Simulation summary

orthorhombic LaFeO3 [Pnma] by RPBE (remark: in its own antiferromagnetic order) → net magnetization 0.0 μB per atom [measured: saturation moment per atom 0.0088 μB (orthorhombic perovskite, single crystal, in a saturating field, weak ferromagnetic moment of canted antiferromagnet)]
CdCl2-type nickel chloride [R-3m] by GGA-PBE → total (electronic + ionic) dielectric constant 6
Ti2InC MAX phase by revTPSS → second-order elastic constant C33 270 GPa, second-order elastic constant C44 97.6 GPa, second-order elastic constant C66 117 GPa
praseodymium calcium oxyborate [Cm] by PBE+D3 → ΔE_f -3.0 eV per atom
sillenite-type Bi12TiO20 by SCAN → lattice constant a 10.177 angstrom [measured: a = 10.176 Å (γ, bcc sillenite)]
tetradymite-type Sb2Te2Se [R-3m] by HSE06+D3 → calculated band gap E_g 0.3 eV [measured: band gap 0.34 eV (296 K, optical transmission)]
Eu2W3O12 [C2/c], on the r2SCAN structure by r2SCAN with independent particles and HSE06's gap, at 589 nm → refractive index 2.03, Δn 0.0772
rock-salt CaO [Fm-3m] by PET-MAD, harmonic, on a structure that the potential relaxed and DFT didn't (remark: without LO-TO splitting) → highest optical phonon frequency at Γ 281 cm-1 [measured: highest zone-centre phonon 311 cm⁻¹]
indium vanadate-III, geometry: r2SCAN by HSE06 with spin-orbit coupling → calculated band gap E_g 4.7 eV
F6 Gd1 K3 [P2_1/c] by r2SCAN+rVV10 → E_coh 4.79 eV per atom
D022 VPt3 [I4/mmm] by revPBE+D3 → local spin moment on V 0.75 μB, local spin moment on Pt 0.04 μB [measured: VPt3 (phase not stated): ordered moment 1 μB (for V, 1.7 K, atomically ordered)]
Cd1 Cs2 Ge3 S8 [P2_12_12_1] by r²SCAN → V/N 30 Å^3/atom [measured: volume 28.32 Å³/atom (293 K, diffraction)]
tetragonal BiOBr [P4/nmm] by HSE → calculated lowest direct bandgap 3.75 eV [measured: smallest direct gap 3.0 eV (293 K, optical absorption)]
B2 cesium auride by optB88-vdW → lattice constant a 4.256 angstrom [measured: a = 4.263 Å (X-ray diffraction)]
beryllium carbide [Fm-3m] by r²SCAN → lattice constant a 4.324 angstrom [measured: a = 4.34 Å (CaF2 type)]
bromellite (beryllium oxide) by r²SCAN → lattice constant a 2.692 angstrom, c-axis lattice parameter 4.372 angstrom [measured: a = 2.68, c = 4.37 Å (wurtzite)]